Computed values

HSE predicts that Ba7Bi2Te4 in P1 has a calculated minimum direct energy gap of 1.81 eV and a calculated E$_{gap}$ with SO coupling of 1.44 eV. HSE predicts that Ba$_{3}$PdNb$_{2}$O$_{9}$ in P$\bar{3}$m1 has a calculated minimum direct energy gap of 3.17 eV. HSE predicts that K2Ba2Te3 in I213 has a calculated minimum direct energy gap of 2.98 eV. HSE06+D3 gives Mg$_{4}$CdTe$_{5}$ in I4/m a calculated minimum direct energy gap of 0.87 eV, a calculated E$_{gap}$ with SO coupling of 0.39 eV, a ρ of 5.63 g/cm3 and a decomposition energy ΔE$_{d}$ (compound minus competing phases) of 42 meV atom⁻¹. HSE predicts that Li$_{3}$LaAs$_{2}$ in P$\bar{3}$m1 has a calculated minimum direct energy gap of 1.39 eV and a calculated E$_{gap}$ with SO coupling of 0.79 eV. r²SCAN+rVV10 predicts that LaAc$_{2}$BiO$_{4}$Te$_{2}$ in Cm has a calculated minimum direct energy gap of 1.54 eV. HSE gives Th$_{2}$ZrN$_{4}$ in Pbam a calculated minimum direct energy gap of 1.58 eV and a calculated E$_{gap}$ with SO coupling of 1.03 eV. r²SCAN predicts that HfOsIrAl in F$\bar{4}$3m has a calculated minimum direct energy gap of 0.56 eV. r²SCAN+rVV10 predicts that Zn9P2Se6 in Imm2 has a calculated minimum direct energy gap of 0.52 eV. HSE gives B$_{3}$S$_{4}$F in P3$_{1}$21 a calculated minimum direct energy gap of 4.11 eV. HSE gives HgIr$_{2}$Se$_{4}$ in P2/m a calculated minimum direct energy gap of 0.54 eV and a calculated E$_{gap}$ with SO coupling of 0.49 eV. HSE gives SrCaAgIO$_{6}$ in Pc a calculated minimum direct energy gap of 2.84 eV, a calculated E$_{gap}$ with SO coupling of 2.82 eV, a ρ of 5.47 g/cm3 and a decomposition energy ΔE$_{d}$ (compound minus competing phases) of 2 meV atom⁻¹. HSE gives Cs$_{2}$O in Fd$\bar{3}$m a calculated minimum direct energy gap of 2.29 eV and a calculated E$_{gap}$ with SO coupling of 2.19 eV. When Cs2O (R-3m) is measured, the smallest direct gap is 2.2 eV (powder, 4.2 K, optical absorption) and the band gap is 1.65 eV (powder, 4.2 K, optical absorption). HSE gives Ba$_{3}$GeO in Pnma a calculated minimum direct energy gap of 0.58 eV and a calculated E$_{gap}$ with SO coupling of 0.57 eV. Measurements on Ba3GeO (Pnma) find an optical gap of 0.58 eV (at an unstated temperature, by diffuse reflectance, on a polycrystal) and a band gap of 0.58 eV (orthorhombic inverse perovskite, ceramic, 300 K, diffuse reflectance). r²SCAN gives Ga$_{2}$Ti$_{2}$Sn$_{2}$O$_{9}$ in P2$_{1}$ a calculated minimum direct energy gap of 1.93 eV. HSE gives NaSr3GaSbAsTe2 in P21/c a calculated minimum direct energy gap of 1.68 eV and a calculated E$_{gap}$ with SO coupling of 1.52 eV. HSE gives Hf$_{2}$PdPtAlSb in R3m a calculated minimum direct energy gap of 1.41 eV and a calculated E$_{gap}$ with SO coupling of 1.10 eV. HSE predicts that Mg$_{2}$ZnO$_{3}$ in P4/mmm has a calculated minimum direct energy gap of 5.08 eV. HSE predicts that Cs2NaTaTe4 in P-1 has a calculated minimum direct energy gap of 2.23 eV. HSE gives AlSi$_{4}$C$_{4}$N in Pmc2$_{1}$ a calculated minimum direct energy gap of 3.80 eV. HSE06+D3 predicts that Ge3Se5F2 in P21 has a calculated minimum direct energy gap of 2.38 eV, a calculated E$_{gap}$ with SO coupling of 2.23 eV, a ρ of 4.52 g/cm3 and a decomposition energy ΔE$_{d}$ (compound minus competing phases) of 19 meV atom⁻¹. HSE06+D3 predicts that Si2H2S3 in Pnma has a calculated minimum direct energy gap of 4.57 eV, a ρ of 2.05 g/cm3 and a decomposition energy ΔE$_{d}$ (compound minus competing phases) of 29 meV atom⁻¹. HSE predicts that Li$_{2}$SrGeS$_{4}$ in I$\bar{4}$2m has a calculated minimum direct energy gap of 3.24 eV. Measurements on it find a band gap of 3.75 eV (tetragonal). HSE gives ZnGeBr$_{6}$ in C2/c a calculated minimum direct energy gap of 4.30 eV and a calculated E$_{gap}$ with SO coupling of 4.15 eV. HSE predicts that Hg$_{2}$CdTe$_{2}$S in Cmc2$_{1}$ has a calculated minimum direct energy gap of 0.66 eV and a calculated E$_{gap}$ with SO coupling of 0.47 eV. HSE predicts that KAgS in P4/nmm has a calculated minimum direct energy gap of 1.75 eV and a calculated E$_{gap}$ with SO coupling of 1.74 eV. HSE gives Sm$_{3}$Sb$_{5}$O$_{12}$ in I$\bar{4}$3m (remark: 4f levels left out) a calculated minimum direct energy gap of 4.26 eV. r²SCAN+U predicts that Cr$_{19}$O$_{48}$ in P$\bar{1}$ has a calculated minimum direct energy gap of 0.56 eV. HSE predicts that LaInBiN in P6$_{3}$mc has a calculated minimum direct energy gap of 0.76 eV, a calculated E$_{gap}$ with SO coupling of 0.19 eV, a ρ of 7.59 g/cm3 and a decomposition energy ΔE$_{d}$ (compound minus competing phases) of 61 meV atom⁻¹. HSE gives Sr3As2O in P4/mbm a calculated minimum direct energy gap of 1.69 eV and a calculated E$_{gap}$ with SO coupling of 1.22 eV. HSE predicts that LaMn3(SeO2F)(SeO3)7 in P1 has a calculated minimum direct energy gap of 2.64 eV, a ρ of 3.79 g/cm3 and a decomposition energy ΔE$_{d}$ (compound minus competing phases) of 49 meV atom⁻¹. HSE predicts that Cs$_{3}$Ba(PO$_{4}$)Te in Pmc2$_{1}$ has a calculated minimum direct energy gap of 3.29 eV, a ρ of 4.61 g/cm3 and a decomposition energy ΔE$_{d}$ (compound minus competing phases) of 52 meV atom⁻¹.